DFT results

formula & symmetry & system & theory & Néel temperature from energy mapping [K] & experimental value \\
\hline
CrMoO3 & R-3 & transition: Néel & r2SCAN+U fit to orders, Monte Carlo & 630 & - \\
BaFe4O7 & P312 & - & r2SCAN+U fit to orders, Monte Carlo & 772 & BaFe4O7 (phase not stated): Néel temperature = 945 K (Mossbauer spectroscopy) \\
MnCoK₂F₆ & P4/mmm, no. 123 & - & r2SCAN+U fit to orders, Monte Carlo & 117 & - \\
Fe₃Rb₄Cl₁₂ & I4/mmm, no. 139 & - & r2SCAN+U+rVV10 fit to orders, Monte Carlo & 366 & - \\
Fe₂KF₇ & I4/mmm, no. 139 & - & r2SCAN+U fit to orders, Monte Carlo & 176 & - \\
FeNiSe₄ & P2₁/c, no. 14 & transition: Néel & r2SCAN fit to orders, Monte Carlo & 507 & - \\
KMo2F7 & Fm-3m & transition: Néel & r2SCAN+U fit to orders, Monte Carlo & 265 & - \\
Mn₂CsSbS & I4mm, no. 107 & transition: Néel & r2SCAN+rVV10 fit to orders, Monte Carlo & 381 & - \\
potassium monoferrite & Pna2₁, no. 33 & transition: Néel & r2SCAN+U fit to orders, Monte Carlo & 786 & KFeO2 (Pbca): Néel temperature = 1000 K (roughly, by neutron diffraction, on a powder) \\
Cs2NiPdF6 & P4/mmm & - & r2SCAN+U fit to orders, Monte Carlo & 482 & - \\
cobaltous sulfide & F-43m, no. 216 & transition: Néel & r2SCAN fit to orders, Monte Carlo & 284 & CoS (P63/mmc): Néel temperature = 358 K \\
CoCu₂Cl₄ & I-42m, no. 121 & - & r2SCAN+U fit to orders, Monte Carlo & 1 & - \\
NiCs₂I₄ & I4/mmm, no. 139 & transition: Néel & r2SCAN+U fit to orders, Monte Carlo & 172 & - \\
CoCsF₄ & P4/mmm, no. 123 & - & r2SCAN+U fit to orders, Monte Carlo & 251 & - \\
barium monoferrite & P-62c, no. 190 & transition: Néel & r2SCAN+U fit to orders, Monte Carlo & 870 & BaFe2O4 (orthorhombic, Cmc21): Néel temperature = 880 K \\
ordered W₀.₅Mo₀.₅F₃ & P4/mmm, no. 123 & transition: Néel & r2SCAN+U fit to orders, Monte Carlo & 291 & - \\